DFT results

crystal & symmetry & system & functional & remark & result & lab value \\
\hline
KAgSe & P63/mmc & - & DFT-HSE06 & - & calculated band gap E$_g$ 1.03 eV & - \\
Al1 Ga1 Pt2 Sr1 & I$\bar{4}$m2 & - & rev-vdW-DF2 & - & mean atomic volume 20.0 Å^3/atom & - \\
Al4 As2 In1 Sb3 & Cm & - & DFT (LDA) & doubtful: it includes the strain energy of another functional's geometry & formation energy from the elements -0.23 eV/atom & - \\
Cu2 Ni1 Se2 Si1 Te2 & C2 & - & r2SCAN+rVV10 & - & mean atomic volume 22.2 Å^3/atom & - \\
Nb1 P4 Ta1 W2 & P$\bar{6}$m2 & - & DFT-HSE06 & doubtful: it includes the strain energy of another functional's geometry & formation energy from the elements -0.79 eV/atom & - \\
C2 V3 & R$\bar{3}$c & - & DFT (LDA) & - & mean atomic volume 9.9 Å^3/atom & - \\
ε-indium monoselenide & P$\bar{6}$m2 & -2% strain applied along the [0001] axis & HSE06+D3 & - & calculated direct gap E$_g$,dir 1.053 eV & unstrained InSe (P-6m2): band gap 1.31 eV (4 K, near-band-edge photoluminescence peak) \\
B2 Fe2 In1 & Cmmm & lattice parameters set to Fe$_2$AlB$_2$ values & DFT-PBEsol & - & mean density of states in a window of roughly ±0.2 eV centred on E$_F$ 0.637 states/eV per atom; spin polarization near the Fermi level -36.39 %; largest on-site spin moment 0.738 Bohr magnetons & - \\
Ag1 O3 Se1 & P2$_1$/m & - & AM05 & - & calculated band gap E$_g$ 0.71 eV & - \\
MgLuZn & P-62m & - & rMS-RPBEl & - & formation energy from the elements -0.24 eV/atom & - \\
Ru3Ni2Al5 & P4/mmm & - & DFT-r2SCAN & - & mean atomic volume 12.7 Å^3/atom & - \\
Ga1 Nb1 Ni2 & Fm$\bar{3}$m & lattice parameters set to VNi$_2$Ga values & DFT-r2SCAN & - & net magnetic moment μ 0.00 μB/atom & - \\
CdZn3SSe3 & P3m1 & - & DFT-PBEsol & without LO-TO splitting & highest-frequency Γ mode without LO–TO splitting 312 cm⁻¹ & - \\
Ag1 H6 Li1 Ru1 & P$\bar{6}$m2 & - & DFT-PBEsol & - & lowest zone-centre optic mode frequency (negative when imaginary) -380.8 cm⁻¹ & - \\
Au1 Ba2 O4 & I4/mmm & - & DFT-HSE06 & without LO-TO splitting & highest-frequency Γ mode without LO–TO splitting 554 cm⁻¹ & - \\
BaNbBiO6 & P312 & - & PET-MAD-S 1.6+D3(BJ) (machine-learned potential) & - & stiffness matrix element C44 30.14 GPa; ν (Hill average) 0.335; isotropic aggregate V$_P$ 4.589 km/s; transverse elastic wave velocity in the polycrystal 2.288 km/s; Debye temperature (elastic) 300.6 K & - \\
Au1 Ga1 Zr1 & C2/m & - & r2SCAN+D3(BJ)-ATM & - & formation energy from the elements -0.63 eV/atom & - \\
pyrite-type MgSe$_2$ & Pa$\bar{3}$ & - & DFT (LDA) & - & modulus of rigidity (Hill average) 32.22 GPa; E$_{VRH}$ 81.87 GPa; stiffness matrix element C11 106.5 GPa; stiffness matrix element C12 35.92 GPa; stiffness matrix element C44 30.33 GPa & - \\
Cu2 Mg1 Pb1 Te4 & I$\bar{4}$2m & - & DFT-PBEsol & - & mean atomic volume 30.1 Å^3/atom & - \\
MgZn4SSe4 & I-4m2 & - & DFT-r2SCAN & without LO-TO splitting & highest-frequency Γ mode without LO–TO splitting 347 cm⁻¹ & - \\
Be1 Cd1 Ge2 P4 & I$\bar{4}$ & - & MACE-MPA-0 (machine-learned potential) & - & stiffness matrix element C44 35.69 GPa; ν (Hill average) 0.320; isotropic aggregate V$_P$ 5.107 km/s; transverse elastic wave velocity in the polycrystal 2.628 km/s; Debye temperature (elastic) 321.1 K & - \\
S2 Se2 Sn1 V1 & Pm & under 6 GPa & PBEsol+SOC & - & mean density of states in a window of roughly ±0.2 eV centred on E$_F$ 0.524 states/eV per atom; largest on-site spin moment 0.847 Bohr magnetons; highest atom-resolved orbital moment m$_L$ in absolute value 0.020 Bohr magnetons & - \\
lithium gallate & I$\bar{4}$2d & - & DFT-HSE06 & - & calculated direct gap E$_g$,dir 5.081 eV & LiGaO2 (orthorhombic, Pna21): band gap 5.6 eV \\
Hf3Pd & P4/mmm & - & SCAN+rVV10 & - & mean density of states in a window of roughly ±0.4 eV centred on E$_F$ 0.932 states/eV per atom & - \\
CdAt2 & R-3m & at 2 GPa & HSE06+D3 & - & relative change in volume ΔV/V$_0$ -9.815 % & - \\
Ni1 Ru2 W1 & P4/mmm & - & DFT-HSE06 & - & formation energy from the elements -0.03 eV/atom & - \\
Ag4 La1 Lu3 O4 & I4mm & - & DFT-r2SCAN & - & mean density of states in a window of roughly ±0.4 eV centred on E$_F$ 0.236 states/eV per atom; maximum zone-centre vibrational frequency of the computational cell 617.9 cm⁻¹ & - \\
Cl1 H1 N2 Sr4 & R$\bar{3}$m & - & DFT-HSE06 & - & formation energy from the elements -1.04 eV/atom & - \\
Mn4 Nb1 Ti1 & F$\bar{4}$3m & - & SevenNet-0 (machine-learned potential) & - & modulus of rigidity (Hill average) 29.20 GPa; E$_{VRH}$ 83.51 GPa; stiffness matrix element C11 239.1 GPa; stiffness matrix element C12 178.5 GPa; stiffness matrix element C44 28.48 GPa; ν (Hill average) 0.430 & - \\
MgGa2Se4 & P-42m & - & PET-OMat-S (machine-learned potential) & - & bulk modulus K 38 GPa & - \\
Li2InGaSe4 & I-4 & - & DFT-PBEsol & without LO-TO splitting & highest-frequency Γ mode without LO–TO splitting 357 cm⁻¹ & - \\
Cs2 H4 Pd1 & P4$_2$/mnm & +3.6% strain applied along the [001] axis & DFT-HSE06 & - & calculated direct gap E$_g$,dir 4.132 eV & - \\